DFT results

## ordered Hf$_{0.5}$Ti$_{0.5}$O$_2$ [P2$_1$/c, no. 14]
DFT (PBE) results
formation energy: -3.26 eV per atom
experiment: HfTiO4 (orthorhombic alpha-PbO2 type, disordered, Pbcn): formation enthalpy -2034 kJ/mol (powder, 298 K, oxide-melt solution calorimetry with tabulated oxide enthalpies)

## AgAsO$_3$ [C2/c, no. 15]
r²SCAN+D3(BJ)-ATM results
remark: doubtful: it includes the strain energy of another functional's geometry
formation energy: -0.93 eV per atom